First-principles data

Experiment gives MnTe (P63/mmc) a band gap of 1.3 eV (roughly, an indirect gap, at liquid-helium temperature, on a bulk sample). With GGA-PBE, we obtain for MnTe (space group P63/mmc) (+1.5% biaxial strain in the (11-20) plane) a calculated bandgap of 0.0 eV. With r²SCAN, we obtain for tetragonal TiLaO2S (space group P4/mmm) a volume of 15 Å^3/atom. In the lab, Ag2O (Pn-3m) shows a volume of 17.98 Å³/atom (diffraction). With r²SCAN, we obtain for cubic Ag2O a volume of 18 Å^3/atom. With GGA-PBEsol, we obtain for cubic Cr2TlKF6 (space group Fm-3m) a volume of 14 Å^3/atom. In the lab, AlCo2Ti (Fm-3m) shows an ordered moment of 0.35 μB (for Co). Calculations on tetragonal AlCo2Ti (space group P4/mmm) with RPBE yield a near-Fermi-level density of states (DOS, window half-width ≈ 0.2 eV) of 0.438 states/eV per atom, a Fermi-surface average of v_F of 3.401 10⁵ m/s, a spin polarization near the Fermi level of 71.96 % and a largest local magnetic moment (spin contribution) of 0.668 Bohr magnetons. With LDA (VWN), we obtain for cubic Si3C5 (space group P-43m) a calculated bandgap of 1.3 eV. Experiment gives unstrained Ni3Fe (Pm-3m) an ordered moment of 3 μB (for Fe, ordered alloy, approximate value, neutron scattering). With GGA-PBE, we obtain for Ni3Fe (space group I4/mmm) (-0.75% uniaxial strain along [110]) a near-Fermi-level density of states (DOS, window half-width ≈ 0.2 eV) of 1.014 states/eV per atom, a Fermi-surface average of v_F of 2.369 10⁵ m/s, a spin polarization near the Fermi level of -68.42 %, a largest local magnetic moment (spin contribution) of 2.821 Bohr magnetons, an E_strained − E_unstrained of 0.540 meV atom⁻¹ and a uniaxial normal stress (compression negative) of -1.998 GPa. With GGA-PBE, we obtain for monoclinic Nb2Ta4N3 (space group Cm) a near-Fermi-level density of states (DOS, window half-width ≈ 0.2 eV) of 0.370 states/eV per atom. Calculations on orthorhombic ZnCdSSe (space group Pmm2) (+0.8% biaxial strain parallel to (001)) with GGA-PBE yield a maximum distance from S to its first-shell neighbors of 2.571 Å and a lattice strain Δd/d_0 of the (001) planes of -1.002 %. Calculations on monoclinic Ta3ZrSi4 (space group Pm) with GGA-PBE yield a near-Fermi-level density of states (DOS, window half-width ≈ 0.2 eV) of 0.533 states/eV per atom. Calculations on orthorhombic AlInPAs (space group Pmm2) (sheared by +4.5% between the [100] and [001] axes) with GGA-PBEsol (remark: without LO-TO splitting) yield a highest optical phonon frequency at Γ of 402 cm⁻¹. With MACE-MPA-0 (machine-learned potential), we obtain for rhombohedral Cu3KO2 (space group R-3m) a G_VRH of 4.12 GPa, an isotropic Young's modulus in the Voigt–Reuss–Hill (VRH) scheme of 11.92 GPa, a C11 of 57.36 GPa, a C12 of 47.10 GPa, a C13 of 23.74 GPa and a C33 of 44.33 GPa. Calculations on In2BAlN4 (space group I-4) (+2% biaxial strain in the (001) plane) with PBEsol+D3 yield a volume of 11 Å^3/atom. With LAK, we obtain for orthorhombic Ca3AsSb (space group Pmm2) (+2% biaxial (001) strain at constant perpendicular cell length) a calculated bandgap of 1.2 eV. With r²SCAN, we obtain for TiPSe3 (space group R-3) a near-Fermi-level density of states (DOS, window half-width ≈ 0.2 eV) of 0.305 states/eV per atom, a spin polarization near the Fermi level of 11.86 % and a largest local magnetic moment (spin contribution) of 0.980 Bohr magnetons. Calculations on SbVTe4 (space group P-6m2) with PBE+D3(BJ) yield a formation enthalpy of -0.1 eV atom⁻¹. With HSE06@PBE, we obtain for trigonal Al2LuYO6 (space group P-3m1) (+0.8% biaxial strain parallel to (10-10)) a calculated bandgap of 5.2 eV. Calculations on rhombohedral Ta2LiNaO6 (space group R3) with SevenNet-l3i5 (machine-learned potential) yield a volume of 12 Å^3/atom. With GGA-PBE, we obtain for an isolated sheet of SnTiS4 (remark: without LO-TO splitting) a highest optical phonon frequency at Γ of 354 cm⁻¹. In experiments on Zn3P2 (P42/nmc), the band gap is 1.5 eV. With rSCAN, we obtain for tetragonal Zn3P2 a calculated bandgap of 0.6 eV. With GGA-PBEsol, we obtain for Cu4O2SeS (space group P2) (-1.5% biaxial strain in the (001) plane) an a of 4.395 Å, a b-axis lattice constant of 4.383 Å, a unit cell dimension c of 5.776 Å, a crystallographic density D_x of 5.929 g/cm³, an avg. NN distance r_NN of 2.031 Å and a min. S–1NN distance of 2.268 Å. With PBE0, we obtain for rhombohedral Pb2TeS (space group R-3m) (+3% biaxial (0001) strain at constant perpendicular cell length) a calculated bandgap of 1.7 eV. With HSE06@PBE, we obtain for trigonal Zn5Mg3S7Se (space group P3m1) a calculated bandgap of 2.8 eV. Calculations on monoclinic AlInSc4N6 (space group C2/m) (under uniaxial strain of +2% in the [001] direction) with GGA-PBE yield an a of 16.35 Å, a b-axis lattice constant of 3.168 Å, a unit cell dimension c of 5.631 Å, a crystallographic density D_x of 4.926 g/cm³, an avg. NN distance r_NN of 2.200 Å and a min. Sc–1NN distance of 2.180 Å. With LDA, we obtain for monoclinic Al5PAs2Sb2 (space group Cm) a m_h* (harmonic average over directions) of 0.324 m₀. With PBE+D3(BJ), we obtain for hexagonal ZrSe2 (space group P63/mmc) a near-Fermi-level density of states (DOS, window half-width ≈ 0.2 eV) of 0.224 states/eV per atom and an energy difference ΔE with respect to the P42/nmc phase of -94.27 meV atom⁻¹. With GGA-PBEsol, we obtain for trigonal SnCdSeTe (space group P3m1) a formation enthalpy of -0.3 eV atom⁻¹. Calculations on hexagonal MoW2TaS8 (space group P-6m2) with GGA-PBEsol yield a near-Fermi-level density of states (DOS, window half-width ≈ 0.4 eV) of 0.173 states/eV per atom. With LDA, we obtain for cubic LaTe (space group Fm-3m) (constrained to the LaSe lattice) a near-Fermi-level density of states (DOS, window half-width ≈ 0.2 eV) of 0.465 states/eV per atom, a Fermi-surface average of v_F of 9.593 10⁵ m/s, a C11 of 369.1 GPa, a C12 of 26.10 GPa and a C44 of 0.18 GPa. With GGA-PBE, we obtain for cubic CuFeSr2O6 (space group Fm-3m) a net magnetic moment μ of 0.3 μB per atom. Calculations on cubic Zn3Au (space group Pm-3m) with rSCAN yield a Fermi-surface average of v_F of 12.99 10⁵ m/s. With LDA, we obtain for GaBP2 (space group P-6m2) a volume of 20 Å^3/atom.